Calculated properties

* B4P3Sb (P3m1), +0.5% uniaxial strain along [1-100]: DFT-PBEsol strain energy 0.237 meV/atom, tension-positive uniaxial stress 1.401 GPa
* HfSr₂S₄ (I4/mmm, tetragonal): MACE-MPA-0 (machine-learned potential) single-crystal elastic constant C44 26.24 GPa, Poisson's ratio (Hill) 0.296, polycrystalline longitudinal sound velocity 4.894 km/s, v_t (polycrystal) 2.634 km/s, Θ_D (elastic) 296.3 K
* SrO2 (Cmcm), -3% uniaxial strain along [100]: DFT-PBEsol cell volume per atom 17.0 Å3/atom; vs experimental value: unstrained SrO2 (I4/mmm): volume 13.76 Å³/atom (diffraction)
* Ba2LaRuO6 (R-3), -0.75% biaxial strain in the (0001) plane: HISS (remark: not the ground state) net magnetization 0.30 μ_B/atom
* Ba4PtP (P2/m): DFT-r2SCAN density of electronic states g(E) within roughly 0.2 eV on either side of the Fermi level 0.624 states/eV per atom
* HfOSe (P4/nmm, tetragonal): WC calculated energy gap 0.94 eV
* A15 V₃Ge: DFT-PBEsol density of electronic states g(E) within roughly 0.2 eV on either side of the Fermi level 1.556 states/eV per atom
* AlGa₄P₂N₂Sb (Imm2, orthorhombic): PET-MAD-S 1.6 (machine-learned potential) (remark: doubtful: the cell and its end members may not have kept one structure) mixing enthalpy with respect to Imm2 Ga₄AlP₄Sb and Imm2 Ga₄AlN₄Sb 87.36 meV/atom
* PdTaHg (P4/nmm, tetragonal): DFT-PBEsol (remark: without LO-TO splitting) highest optical phonon frequency at Γ 202 cm^-1
* HgGeF₆ (R3̄, rhombohedral): SCAN+rVV10 cell volume per atom 12.8 Å3/atom
* Ga₃LuY₃B (Cm, monoclinic): SG4 (remark: doubtful: the cell and its end members may not have kept one structure) mixing enthalpy with respect to Cm Y₃LuB₄ and Cm Y₃LuGa₄ 131.4 meV/atom
* ZnIrTi₄ (P4/mmm, tetragonal): MS0 cell volume per atom 15.7 Å3/atom
* NiRu₂ (P6̄2m, hexagonal): r2SCAN+rVV10 formation energy from the elements 0.14 eV per atom
* BeCd3S4 (P-43m), +1% biaxial strain in the (001) plane: MACE-MPA-0+D3(BJ) (machine-learned potential) cell volume per atom 21.9 Å3/atom
* Zn₂Ag₄Si₂Se₇S (P1, triclinic): DFT-PBEsol cell volume per atom 23.0 Å3/atom
* HfPtNiZn (F-43m), +2% biaxial strain in the (111) plane: DFT-HSE06 (remark: without LO-TO splitting) highest optical phonon frequency at Γ 180 cm^-1